Simulation summary

r²SCAN gives InP (applied [001]–[110] shear of +1.8%) (remark: without LO-TO splitting) a highest-frequency Γ mode without LO–TO splitting of 298 cm-1. When unstrained InP (zinc blende, F-43m) is measured, the highest zone-centre phonon is 302 cm⁻¹ (confocal micro-Raman).
r²SCAN predicts that TlPF₆ (space group R3̄m) ((0001) in-plane biaxial strain of +1.6%) has an elastic strain energy of 0.999 meV/atom and a direction-averaged in-plane stress σ_ip (positive for tension) of 0.635 GPa.
SG4 gives tetragonal scheelite BiVO₄ (space group I4₁/a) a volume per atom of 12.6 Å^3/atom. Experimentally, BiVO4 (Pbcn) has a volume of 13.46 Å³/atom (diffraction).
revTPSS predicts that Na2GeBr2Cl2 (space group Cmmm) has a volume per atom of 26.4 Å^3/atom.
DFT-LDA predicts that At₂I (space group C2) has a Hill shear modulus of 5.97 GPa, a Hill Young's modulus E_H of 15.77 GPa and a polycrystalline Poisson's ratio ν (Hill average) of 0.321.
PET-MAD-S 1.6+D3(BJ) (machine-learned potential) gives BaCu2GeSe4 (space group I222) (-1.5% biaxial strain in the (001) plane) (remark: without LO-TO splitting) a highest-frequency Γ mode without LO–TO splitting of 279 cm-1.
HSE predicts that Na₂CuSiS₂Se₂ (space group Fmm2) has a frequency of the lowest Γ-point optical mode (negative values denote imaginary frequencies) of 68.58 cm-1.
GGA-PBEsol predicts that NaCl ((110) in-plane biaxial strain of +0.8%) has a theoretical lowest direct band-gap energy E_dir of 4.927 eV. In experiments on unstrained NaCl (Fm-3m), the band gap is 8.8 eV (single crystal, approximate, from Wannier-Mott exciton series limit).